How well do first-principles methods describe GdNi (Cmcm)?

Density. Calculations give 8.684 g/cm³ with DFT-PBE and 8.81 g/cm³ with DFT-r2SCAN. Measurements give 8705 kg/m³, or 8.705 g/cm³ (CrB type, polycrystal).

Volume. Calculations give 19.93 Å³/atom with vdW-DF3-opt2, 20.06 Å³/atom with rev-vdW-DF2, 20.59 Å³/atom with DFT-HSE06, 19.97 Å³/atom with optB86b-vdW, 19.26 Å³/atom with revPBE+D3, 18.66 Å³/atom with DFT (LDA), 19.62 Å³/atom with vdW-DF-cx, 20.59 Å³/atom with PBE0, 21.48 Å³/atom with RPBE, 20.36 Å³/atom with DFT-r2SCAN, 19.89 Å³/atom with r2SCAN+D3, 21.25 Å³/atom with revPBE, 20.62 Å³/atom with DFT-PBE and 19.45 Å³/atom with DFT-PBEsol. Experiment gives 20.66 Å³/atom (diffraction).

Debye temperature. Calculations give 190 K with DFT-r2SCAN. In the lab it is 205 K (CrB type, polycrystal, calorimetric, Debye plus linear term fitted above Curie point, heat capacity fit).

Net moment. Calculations give 3.72 μB/atom with DFT-r2SCAN, 3.75 μB/atom with r2SCANh, 3.68 μB/atom with HSEsol, 3.72 μB/atom with r2SCAN+D3, 3.765 μB/atom with LAK, 3.68 μB/atom with HSE06+D3, 3.72 μB/atom with r2SCAN+rVV10, 3.645 μB/atom with B3LYP, 3.71 μB/atom with DFT-HSE06, 3.71 μB/atom with PBE0, 3.72 μB/atom with r2SCAN+D4 and 0 μB/atom with DFT-PBE. In the lab it is 3.7 μB (saturation moment per atom, bulk magnetization).

Formation energy. Calculations give -0.41 eV/atom with DFT-PBE, -0.434 eV/atom with optB86b-vdW, -0.445 eV/atom with rev-vdW-DF2, -0.437 eV/atom with rVV10, -0.411 eV/atom with DFT (LDA), -0.305 eV/atom with PET-OMATPES (a learned potential that was trained on r2SCAN), at its own relaxed structure and not DFT's, -0.346 eV/atom with HSEsol, -0.315 eV/atom with PBE0, -0.394 eV/atom with DFT-PBEsol, -0.311 eV/atom with r2SCAN+rVV10, -0.416 eV/atom with vdW-DF-cx, -0.315 eV/atom with DFT-r2SCAN, -0.305 eV/atom with r2SCAN+D4 and -0.369 eV/atom with AM05. Experiment gives -60 kJ/mol, or -0.31 eV per atom (formation enthalpy, by direct synthesis calorimetry) and -60.6 kJ/mol, or -0.314 eV/atom (formation enthalpy, powder, direct synthesis calorimetry).